Computed values

Be2SiO4 (#122), temperature: 300 | Boltzmann equation in r²SCAN | isotropic average of the lattice thermal conductivity tensor at 300 K (Boltzmann transport, r2SCAN meta-GGA) 85.69 W/(m K) | 300 K lattice thermal conductivity (LTC) in the lowest-κ direction from r2SCAN Boltzmann transport calculations 84.61 W/(m K) | lattice thermal conductivity anisotropy ratio κ_max/κ_min at 300 K (BTE, r2SCAN) 1.02 | average frequency-normalised phonon linewidth at 300 K (Boltzmann transport, r2SCAN) 0.30 % | Wigner coherence term as a fraction of the total lattice thermal conductivity at 300 K (r2SCAN, Boltzmann transport) 1.03 %
Ba6Mg11F34 (#2), temperature: 300 | Boltzmann equation in r²SCAN | isotropic average of the lattice thermal conductivity tensor at 300 K (Boltzmann transport, r2SCAN meta-GGA) 1.77 W/(m K) | 300 K lattice thermal conductivity (LTC) in the lowest-κ direction from r2SCAN Boltzmann transport calculations 1.67 W/(m K) | lattice thermal conductivity anisotropy ratio κ_max/κ_min at 300 K (BTE, r2SCAN) 1.16 | r2SCAN average phonon linewidth-to-frequency ratio at 300 K 3.4 % | Wigner coherence term as a fraction of the total lattice thermal conductivity at 300 K (r2SCAN, Boltzmann transport) 39.89 %
BaMg3Al2Si2O10F2 (#5), temperature: 300 | Boltzmann equation in r²SCAN | isotropic average of the lattice thermal conductivity tensor at 300 K (Boltzmann transport, r2SCAN meta-GGA) 4.60 W/(m K) | κ_lat along the lowest-conductivity axis (T = 300 K, r²SCAN) 1.89 W/(m K) | maximum-to-minimum directional phonon thermal conductivity ratio at 300 K from the r²SCAN functional 3.2 | r2SCAN average phonon linewidth-to-frequency ratio at 300 K 1.5 % | Wigner coherence term as a fraction of the total lattice thermal conductivity at 300 K (r2SCAN, Boltzmann transport) 11.16 %
Zn2SiO4 (#122), temperature: 300 | Boltzmann equation in r²SCAN | isotropic average of the lattice thermal conductivity tensor at 300 K (Boltzmann transport, r2SCAN meta-GGA) 10.52 W/(m K) | 300 K lattice thermal conductivity (LTC) in the lowest-κ direction from r2SCAN Boltzmann transport calculations 10.25 W/(m K) | lattice thermal conductivity anisotropy ratio κ_max/κ_min at 300 K (BTE, r2SCAN) 1.08 | average frequency-normalised phonon linewidth at 300 K (Boltzmann transport, r2SCAN) 1.31 % | Wigner coherence term as a fraction of the total lattice thermal conductivity at 300 K (r2SCAN, Boltzmann transport) 2.50 %
LiCrO2 (#62), temperature: 300, grain: 20 | Boltzmann equation in r²SCAN+rVV10 (remark: without scattering by spins) | isotropic average of the lattice thermal conductivity tensor at 300 K (Boltzmann transport, r2SCAN meta-GGA) 15.98 W/(m K) | 300 K lattice thermal conductivity (LTC) in the lowest-κ direction from r2SCAN Boltzmann transport calculations 12.94 W/(m K) | lattice thermal conductivity anisotropy ratio κ_max/κ_min at 300 K (BTE, r2SCAN) 1.65 | r²SCAN+rVV10 κl,avg at T = 300 K and grain size d = 20 nm 7.1 W/(m K)
stannite Cu2ZnSiTe4 (I-42m), temperature: 300 | Boltzmann equation in r²SCAN | isotropic average of the lattice thermal conductivity tensor at 300 K (Boltzmann transport, r2SCAN meta-GGA) 8.61 W/(m K) | 300 K lattice thermal conductivity (LTC) in the lowest-κ direction from r2SCAN Boltzmann transport calculations 7.33 W/(m K) | lattice thermal conductivity anisotropy ratio κ_max/κ_min at 300 K (BTE, r2SCAN) 1.26 | average frequency-normalised phonon linewidth at 300 K (Boltzmann transport, r2SCAN) 1.01 % | Wigner coherence term as a fraction of the total lattice thermal conductivity at 300 K (r2SCAN, Boltzmann transport) 1.04 %
Cd2GeTe4 (#82), temperature: 300 | Boltzmann equation in r²SCAN+rVV10 | isotropic average of the lattice thermal conductivity tensor at 300 K (Boltzmann transport, r2SCAN meta-GGA) 2.69 W/(m K) | 300 K lattice thermal conductivity (LTC) in the lowest-κ direction from r2SCAN Boltzmann transport calculations 1.72 W/(m K) | lattice thermal conductivity anisotropy ratio κ_max/κ_min at 300 K (BTE, r2SCAN) 1.84 | average frequency-normalised phonon linewidth at 300 K (Boltzmann transport, r2SCAN) 1.26 % | Wigner coherence term as a fraction of the total lattice thermal conductivity at 300 K (r2SCAN, Boltzmann transport) 1.59 %
Ac2O3 (#12), temperature: 300 | Boltzmann equation in r²SCAN | isotropic average of the lattice thermal conductivity tensor at 300 K (Boltzmann transport, r2SCAN meta-GGA) 1.70 W/(m K) | 300 K lattice thermal conductivity (LTC) in the lowest-κ direction from r2SCAN Boltzmann transport calculations 1.27 W/(m K) | lattice thermal conductivity anisotropy ratio κ_max/κ_min at 300 K (BTE, r2SCAN) 1.82 | average frequency-normalised phonon linewidth at 300 K (Boltzmann transport, r2SCAN) 4.74 % | Wigner coherence term as a fraction of the total lattice thermal conductivity at 300 K (r2SCAN, Boltzmann transport) 22.12 %
PtI2 (Pnnm), temperature: 300 | Boltzmann equation in r²SCAN+rVV10 (remark: relaxed again to an a axis 6% shorter than its try's) | isotropic average of the lattice thermal conductivity tensor at 300 K (Boltzmann transport, r2SCAN meta-GGA) 2.15 W/(m K) | 300 K lattice thermal conductivity (LTC) in the lowest-κ direction from r2SCAN Boltzmann transport calculations 0.36 W/(m K) | lattice thermal conductivity anisotropy ratio κ_max/κ_min at 300 K (BTE, r2SCAN) 15.75 | average frequency-normalised phonon linewidth at 300 K (Boltzmann transport, r2SCAN) 3.47 % | Wigner coherence term as a fraction of the total lattice thermal conductivity at 300 K (r2SCAN, Boltzmann transport) 2.54 %
Rb2NaTlZn6O8 (#4), temperature: 300 | Boltzmann equation in r²SCAN | isotropic average of the lattice thermal conductivity tensor at 300 K (Boltzmann transport, r2SCAN meta-GGA) 1.22 W/(m K) | 300 K lattice thermal conductivity (LTC) in the lowest-κ direction from r2SCAN Boltzmann transport calculations 0.94 W/(m K) | lattice thermal conductivity anisotropy ratio κ_max/κ_min at 300 K (BTE, r2SCAN) 1.62 | r2SCAN average phonon linewidth-to-frequency ratio at 300 K 3.6 % | proportion of the phonon thermal conductivity due to interband tunnelling at 300 K in r2SCAN 34 %
sulvanite-type Cu3TaTe4, temperature: 300 | Boltzmann equation in r²SCAN+rVV10 | isotropic average of the lattice thermal conductivity tensor at 300 K (Boltzmann transport, r2SCAN meta-GGA) 5.06 W/(m K) | 300 K lattice thermal conductivity (LTC) in the lowest-κ direction from r2SCAN Boltzmann transport calculations 5.06 W/(m K) | lattice thermal conductivity anisotropy ratio κ_max/κ_min at 300 K (BTE, r2SCAN) 1.00 | average frequency-normalised phonon linewidth at 300 K (Boltzmann transport, r2SCAN) 1.00 % | Wigner coherence term as a fraction of the total lattice thermal conductivity at 300 K (r2SCAN, Boltzmann transport) 1.00 %
Ca2AgSc2Ge2O8(AsO4) (#142), temperature: 300 | Boltzmann equation in r²SCAN | isotropic average of the lattice thermal conductivity tensor at 300 K (Boltzmann transport, r2SCAN meta-GGA) 2.43 W/(m K) | 300 K lattice thermal conductivity (LTC) in the lowest-κ direction from r2SCAN Boltzmann transport calculations 2.31 W/(m K) | lattice thermal conductivity anisotropy ratio κ_max/κ_min at 300 K (BTE, r2SCAN) 1.16 | r2SCAN average phonon linewidth-to-frequency ratio at 300 K 2.4 % | Wigner coherence term as a fraction of the total lattice thermal conductivity at 300 K (r2SCAN, Boltzmann transport) 32.96 %
ZnSi3P2 (I-4m2), temperature: 300, grain: 20 | Boltzmann equation in r²SCAN | isotropic average of the lattice thermal conductivity tensor at 300 K (Boltzmann transport, r2SCAN meta-GGA) 39.80 W/(m K) | 300 K lattice thermal conductivity (LTC) in the lowest-κ direction from r2SCAN Boltzmann transport calculations 28.25 W/(m K) | lattice thermal conductivity anisotropy ratio κ_max/κ_min at 300 K (BTE, r2SCAN) 1.61 | average frequency-normalised phonon linewidth at 300 K (Boltzmann transport, r2SCAN) 0.55 % | Wigner coherence term as a fraction of the total lattice thermal conductivity at 300 K (r2SCAN, Boltzmann transport) 0.20 % | mean phonon thermal conductivity κph at 300 K and 20 nm grain size calculated with the r2SCAN functional 6.22 W/(m K)
PtSbAs (#29), temperature: 300 | Boltzmann equation in r²SCAN | isotropic average of the lattice thermal conductivity tensor at 300 K (Boltzmann transport, r2SCAN meta-GGA) 17.46 W/(m K) | 300 K lattice thermal conductivity (LTC) in the lowest-κ direction from r2SCAN Boltzmann transport calculations 17.04 W/(m K) | lattice thermal conductivity anisotropy ratio κ_max/κ_min at 300 K (BTE, r2SCAN) 1.05 | average frequency-normalised phonon linewidth at 300 K (Boltzmann transport, r2SCAN) 0.28 % | Wigner coherence term as a fraction of the total lattice thermal conductivity at 300 K (r2SCAN, Boltzmann transport) 0.29 %
CaCuPt2O6 (#65), temperature: 300 | Boltzmann equation in r²SCAN (remark: without scattering by spins) | isotropic average of the lattice thermal conductivity tensor at 300 K (Boltzmann transport, r2SCAN meta-GGA) 38.35 W/(m K) | 300 K lattice thermal conductivity (LTC) in the lowest-κ direction from r2SCAN Boltzmann transport calculations 25.63 W/(m K) | lattice thermal conductivity anisotropy ratio κ_max/κ_min at 300 K (BTE, r2SCAN) 2.24
zinc blende ZnTe, temperature: 300, grain: 50 | Boltzmann equation in r²SCAN+rVV10 | isotropic average of the lattice thermal conductivity tensor at 300 K (Boltzmann transport, r2SCAN meta-GGA) 20.49 W/(m K) | 300 K lattice thermal conductivity (LTC) in the lowest-κ direction from r2SCAN Boltzmann transport calculations 20.49 W/(m K) | lattice thermal conductivity anisotropy ratio κ_max/κ_min at 300 K (BTE, r2SCAN) 1.00 | average frequency-normalised phonon linewidth at 300 K (Boltzmann transport, r2SCAN) 1.07 % | Wigner coherence term as a fraction of the total lattice thermal conductivity at 300 K (r2SCAN, Boltzmann transport) 0.72 % | r²SCAN+rVV10 κl,avg at T = 300 K and grain size d = 50 nm 5.1 W/(m K) [lab value: thermal conductivity = 0.18 W/(cm K), or 18 W/(m K) (cubic, 300 K)]
rutile GeO2 (#136), temperature: 300 | Boltzmann equation in r²SCAN | isotropic average of the lattice thermal conductivity tensor at 300 K (Boltzmann transport, r2SCAN meta-GGA) 46.76 W/(m K) | 300 K lattice thermal conductivity (LTC) in the lowest-κ direction from r2SCAN Boltzmann transport calculations 39.02 W/(m K) | lattice thermal conductivity anisotropy ratio κ_max/κ_min at 300 K (BTE, r2SCAN) 1.60 | average frequency-normalised phonon linewidth at 300 K (Boltzmann transport, r2SCAN) 0.86 % | Wigner coherence term as a fraction of the total lattice thermal conductivity at 300 K (r2SCAN, Boltzmann transport) 0.56 % [lab value: GeO2 (P42/mnm): thermal conductivity = 52.9 W/(m K) (film, 1100 nm, along c, 300 K, time-domain thermoreflectance)]
Pt2HfO6 (#58), temperature: 300 | Boltzmann equation in r²SCAN | isotropic average of the lattice thermal conductivity tensor at 300 K (Boltzmann transport, r2SCAN meta-GGA) 30.01 W/(m K) | 300 K lattice thermal conductivity (LTC) in the lowest-κ direction from r2SCAN Boltzmann transport calculations 18.67 W/(m K) | lattice thermal conductivity anisotropy ratio κ_max/κ_min at 300 K (BTE, r2SCAN) 2.59 | average frequency-normalised phonon linewidth at 300 K (Boltzmann transport, r2SCAN) 0.83 % | Wigner coherence term as a fraction of the total lattice thermal conductivity at 300 K (r2SCAN, Boltzmann transport) 1.29 %
Al2PN (#122), temperature: 300, grain: 20 | Boltzmann equation in r²SCAN | isotropic average of the lattice thermal conductivity tensor at 300 K (Boltzmann transport, r2SCAN meta-GGA) 69.97 W/(m K) | 300 K lattice thermal conductivity (LTC) in the lowest-κ direction from r2SCAN Boltzmann transport calculations 66.84 W/(m K) | lattice thermal conductivity anisotropy ratio κ_max/κ_min at 300 K (BTE, r2SCAN) 1.07 | average frequency-normalised phonon linewidth at 300 K (Boltzmann transport, r2SCAN) 0.30 % | Wigner coherence term as a fraction of the total lattice thermal conductivity at 300 K (r2SCAN, Boltzmann transport) 1.00 % | mean phonon thermal conductivity κph at 300 K and 20 nm grain size calculated with the r2SCAN functional 11.9 W/(m K)
RbBaYWO6 (#216), temperature: 300 | Boltzmann equation in r²SCAN | isotropic average of the lattice thermal conductivity tensor at 300 K (Boltzmann transport, r2SCAN meta-GGA) 3.37 W/(m K) | 300 K lattice thermal conductivity (LTC) in the lowest-κ direction from r2SCAN Boltzmann transport calculations 3.37 W/(m K) | lattice thermal conductivity anisotropy ratio κ_max/κ_min at 300 K (BTE, r2SCAN) 1.00 | average frequency-normalised phonon linewidth at 300 K (Boltzmann transport, r2SCAN) 2.58 % | Wigner coherence term as a fraction of the total lattice thermal conductivity at 300 K (r2SCAN, Boltzmann transport) 8.21 %
Pb4TiSn2TeO13 (#4), temperature: 300 | Boltzmann equation in r²SCAN | isotropic average of the lattice thermal conductivity tensor at 300 K (Boltzmann transport, r2SCAN meta-GGA) 0.88 W/(m K) | 300 K lattice thermal conductivity (LTC) in the lowest-κ direction from r2SCAN Boltzmann transport calculations 0.78 W/(m K) | lattice thermal conductivity anisotropy ratio κ_max/κ_min at 300 K (BTE, r2SCAN) 1.24 | average frequency-normalised phonon linewidth at 300 K (Boltzmann transport, r2SCAN) 7.34 % | Wigner coherence term as a fraction of the total lattice thermal conductivity at 300 K (r2SCAN, Boltzmann transport) 69.33 %
La2O2Te (#164), temperature: 300 | Boltzmann equation in r²SCAN | isotropic average of the lattice thermal conductivity tensor at 300 K (Boltzmann transport, r2SCAN meta-GGA) 8.02 W/(m K) | κ_lat along the lowest-conductivity axis (T = 300 K, r²SCAN) 7.60 W/(m K) | lattice thermal conductivity anisotropy ratio κ_max/κ_min at 300 K (BTE, r2SCAN) 1.17 | average frequency-normalised phonon linewidth at 300 K (Boltzmann transport, r2SCAN) 2.20 % | Wigner coherence term as a fraction of the total lattice thermal conductivity at 300 K (r2SCAN, Boltzmann transport) 2.00 %
Na2ZnSn4Ge (#9), temperature: 300 | Boltzmann equation in r²SCAN | isotropic average of the lattice thermal conductivity tensor at 300 K (Boltzmann transport, r2SCAN meta-GGA) 0.99 W/(m K) | 300 K lattice thermal conductivity (LTC) in the lowest-κ direction from r2SCAN Boltzmann transport calculations 0.93 W/(m K) | lattice thermal conductivity anisotropy ratio κ_max/κ_min at 300 K (BTE, r2SCAN) 1.13 | average frequency-normalised phonon linewidth at 300 K (Boltzmann transport, r2SCAN) 3.20 % | Wigner coherence term as a fraction of the total lattice thermal conductivity at 300 K (r2SCAN, Boltzmann transport) 16.00 %
CdAsP (#24), temperature: 300 | Boltzmann equation in r²SCAN | isotropic average of the lattice thermal conductivity tensor at 300 K (Boltzmann transport, r2SCAN meta-GGA) 4.22 W/(m K) | 300 K lattice thermal conductivity (LTC) in the lowest-κ direction from r2SCAN Boltzmann transport calculations 3.14 W/(m K) | lattice thermal conductivity anisotropy ratio κ_max/κ_min at 300 K (BTE, r2SCAN) 1.78 | average frequency-normalised phonon linewidth at 300 K (Boltzmann transport, r2SCAN) 1.58 % | Wigner coherence term as a fraction of the total lattice thermal conductivity at 300 K (r2SCAN, Boltzmann transport) 1.86 %
Sr4Ge3O10 (I4/mmm), temperature: 300 | Boltzmann equation in r²SCAN | isotropic average of the lattice thermal conductivity tensor at 300 K (Boltzmann transport, r2SCAN meta-GGA) 7.16 W/(m K) | κ_lat along the lowest-conductivity axis (T = 300 K, r²SCAN) 4.70 W/(m K) | lattice thermal conductivity anisotropy ratio κ_max/κ_min at 300 K (BTE, r2SCAN) 1.80 | average frequency-normalised phonon linewidth at 300 K (Boltzmann transport, r2SCAN) 2.63 % | Wigner coherence term as a fraction of the total lattice thermal conductivity at 300 K (r2SCAN, Boltzmann transport) 10.64 %
antifluorite Mg2Ge (#225), temperature: 300 | Boltzmann equation in r²SCAN | isotropic average of the lattice thermal conductivity tensor at 300 K (Boltzmann transport, r2SCAN meta-GGA) 10.22 W/(m K) | 300 K lattice thermal conductivity (LTC) in the lowest-κ direction from r2SCAN Boltzmann transport calculations 10.22 W/(m K) | lattice thermal conductivity anisotropy ratio κ_max/κ_min at 300 K (BTE, r2SCAN) 1.00 | r2SCAN average phonon linewidth-to-frequency ratio at 300 K 1.1 % | Wigner coherence term as a fraction of the total lattice thermal conductivity at 300 K (r2SCAN, Boltzmann transport) 2.09 % [lab value: thermal conductivity = 0.0628 W/(cm K)]
NiGeS (#198), temperature: 300 | Boltzmann equation in r²SCAN+rVV10 | isotropic average of the lattice thermal conductivity tensor at 300 K (Boltzmann transport, r2SCAN meta-GGA) 18.76 W/(m K) | 300 K lattice thermal conductivity (LTC) in the lowest-κ direction from r2SCAN Boltzmann transport calculations 18.76 W/(m K) | lattice thermal conductivity anisotropy ratio κ_max/κ_min at 300 K (BTE, r2SCAN) 1.00 | average frequency-normalised phonon linewidth at 300 K (Boltzmann transport, r2SCAN) 0.40 % | Wigner coherence term as a fraction of the total lattice thermal conductivity at 300 K (r2SCAN, Boltzmann transport) 1.00 %
AgHg2GaTe4 (Pmn21), temperature: 300 | Boltzmann equation in r²SCAN+rVV10 | isotropic average of the lattice thermal conductivity tensor at 300 K (Boltzmann transport, r2SCAN meta-GGA) 0.46 W/(m K) | 300 K lattice thermal conductivity (LTC) in the lowest-κ direction from r2SCAN Boltzmann transport calculations 0.39 W/(m K) | lattice thermal conductivity anisotropy ratio κ_max/κ_min at 300 K (BTE, r2SCAN) 1.28 | average frequency-normalised phonon linewidth at 300 K (Boltzmann transport, r2SCAN) 7.00 % | Wigner coherence term as a fraction of the total lattice thermal conductivity at 300 K (r2SCAN, Boltzmann transport) 21.30 %
BN (#6), temperature: 300, grain: 20 | Boltzmann equation in r²SCAN (remark: relaxed again to a c axis 11% shorter than its try's) | isotropic average of the lattice thermal conductivity tensor at 300 K (Boltzmann transport, r2SCAN meta-GGA) 73.02 W/(m K) | average frequency-normalised phonon linewidth at 300 K (Boltzmann transport, r2SCAN) 0.50 % | Wigner coherence term as a fraction of the total lattice thermal conductivity at 300 K (r2SCAN, Boltzmann transport) 3.00 % | mean phonon thermal conductivity κph at 300 K and 20 nm grain size calculated with the r2SCAN functional 26.1 W/(m K) [lab value: BN (phase not stated): thermal conductivity = 60 W/(m K) (ceramic, 298 to 373 K)]
ZnAl2SnSb4 (#121), temperature: 300 | Boltzmann equation in r²SCAN | isotropic average of the lattice thermal conductivity tensor at 300 K (Boltzmann transport, r2SCAN meta-GGA) 20.69 W/(m K) | 300 K lattice thermal conductivity (LTC) in the lowest-κ direction from r2SCAN Boltzmann transport calculations 19.21 W/(m K) | lattice thermal conductivity anisotropy ratio κ_max/κ_min at 300 K (BTE, r2SCAN) 1.12 | average frequency-normalised phonon linewidth at 300 K (Boltzmann transport, r2SCAN) 0.50 % | Wigner coherence term as a fraction of the total lattice thermal conductivity at 300 K (r2SCAN, Boltzmann transport) 0.35 %
CaPt3O6 (#65), temperature: 300, grain: 1000 | Boltzmann equation in r²SCAN | isotropic average of the lattice thermal conductivity tensor at 300 K (Boltzmann transport, r2SCAN meta-GGA) 42.65 W/(m K) | 300 K lattice thermal conductivity (LTC) in the lowest-κ direction from r2SCAN Boltzmann transport calculations 35.36 W/(m K) | lattice thermal conductivity anisotropy ratio κ_max/κ_min at 300 K (BTE, r2SCAN) 1.42 | average frequency-normalised phonon linewidth at 300 K (Boltzmann transport, r2SCAN) 0.60 % | Wigner coherence term as a fraction of the total lattice thermal conductivity at 300 K (r2SCAN, Boltzmann transport) 0.00 % | r2SCAN-BTE mean phonon thermal conductivity κph at 300 K with 1000 nm grains 33.30 W/(m K)
hexagonal antiperovskite Ba3SbN (P63/mmc), temperature: 300 | Boltzmann equation in r²SCAN+rVV10 | isotropic average of the lattice thermal conductivity tensor at 300 K (Boltzmann transport, r2SCAN meta-GGA) 1.45 W/(m K) | 300 K lattice thermal conductivity (LTC) in the lowest-κ direction from r2SCAN Boltzmann transport calculations 0.87 W/(m K) | lattice thermal conductivity anisotropy ratio κ_max/κ_min at 300 K (BTE, r2SCAN) 3.03 | average frequency-normalised phonon linewidth at 300 K (Boltzmann transport, r2SCAN) 4.62 % | Wigner coherence term as a fraction of the total lattice thermal conductivity at 300 K (r2SCAN, Boltzmann transport) 9.16 %